First-principles data

According to HSEsol, Heusler CuRh<sub>2</sub>Sn has a heat of formation of -0.56 eV per atom.
At the PBEsol level, K3B6O10Cl (R3m) shows a lattice constant a of 10.068 Å and a lattice parameter c of 8.900 Å. When it is measured, a = 10.075, c = 8.864 Å (296 K, diffraction).
According to AM05, AuCu3-type In<sub>3</sub>Yb has a heat of formation of -0.42 eV per atom.
At the HSEsol level, In<sub>2</sub>Na<sub>2</sub>S<sub>6</sub>Si (Cc, no. 9) shows a lattice constant a of 11.905 Å, a unit-cell edge length b of 7.873 Å, a lattice parameter c of 12.202 Å and a crystallographic angle β of 108.17 °.
At the rVV10 level, CaOSZn (P6<sub>3</sub>mc, no. 186) shows a mean atomic volume of 17.7 Å^3/atom.
At the PBE+D3 level, natisite-type GeLi<sub>2</sub>O<sub>5</sub>Ti shows a mean atomic volume of 10.8 Å^3/atom.
According to mBJ, marcasite-type OsP2 (Pnnm) (on the r2SCAN structure) has a calculated band-gap energy of 1.00 eV. As measured, it has a band gap of 1.13 eV (powder, 298 K, diffuse reflectance).
At the PBE+D3 level, pyrite-type P<sub>2</sub>Si (Pa-3, no. 205) shows a heat of formation of -0.23 eV per atom.
According to B3LYP, defect chalcopyrite Ga<sub>2</sub>HgS<sub>4</sub> (I-4, no. 82) has a lattice constant a of 5.711 Å and a lattice parameter c of 10.488 Å. Experiment gives it a = 5.507, c = 10.23 Å (defect chalcopyrite, 298 K).
At the MS2 level, In<sub>4</sub>Te<sub>3</sub> (Pnnm, no. 58) shows a lattice constant a of 12.725 Å, a unit-cell edge length b of 15.384 Å and a lattice parameter c of 4.484 Å. In experiments on In4Te3 (Pnnm), a = 12.756, b = 15.63, c = 4.441 Å (diffraction, on the paper's own axes).
At the PBE0 level, cubic CaF<sub>3</sub>Rb shows a rigidity modulus μ of the isotropic aggregate of 28.2 GPa, an aggregate Young's modulus of 71.4 GPa, a Poisson coefficient ν in the isotropic approximation of 0.266, an elastic modulus C<sub>11</sub> of 109 GPa, an elastic modulus C<sub>12</sub> of 21.7 GPa and an elastic modulus C<sub>13</sub> of 21.7 GPa. Experiment gives CaF3Rb (Pm-3m) a shear modulus of 27.28 GPa (cubic perovskite, 298 K, Hill average of measured single-crystal elastic constants, ultrasonic pulse) and a Poisson's ratio of 0.27 (perovskite, 298 K, Hill average of measured single-crystal constants, ultrasonic pulse).
At the vdW-DF2 level, AsSb (R3m, no. 160) shows a mean atomic volume of 32.9 Å^3/atom. Experiment gives AsSb (R-3m) a volume of 25.35 Å³/atom (diffraction).
At the optB86b-vdW level, S<sub>3</sub>Ti (P2<sub>1</sub>/m, no. 11) shows a calculated band-gap energy of 0.27 eV. When it is measured, the band gap is 1.3 eV.
According to PET-OMATPES (a learned potential that was trained on r²SCAN), at its own relaxed structure and not DFT's, C14 HfMn<sub>2</sub> (P6<sub>3</sub>/mmc, no. 194) has a mean atomic volume of 14.2 Å^3/atom. Experiment gives it a volume of 14.79 Å³/atom (diffraction).
According to r2SCAN, Fe<sub>2</sub>GaMn (Fm-3m, no. 225) has a mean atomic volume of 12.8 Å^3/atom.
According to r²SCAN+rVV10, cubic spinel CdCr<sub>2</sub>O<sub>4</sub> (remark: without LO-TO splitting) has a highest phonon wavenumber at q = 0 (without LO–TO splitting) of 696 cm⁻¹. Experimentally, it has a highest zone-centre phonon of 647 cm⁻¹ (cubic spinel, single crystal, 290 K, Raman scattering).